DFT results

Measurements on GaAs (F-43m) find a volume of 22.59 Å³/atom (diffraction).
Task: estimate the DFT (PBE) result for rock-salt GaAs (Fm-3m).
Answer: volume 19.6 Å³ per atom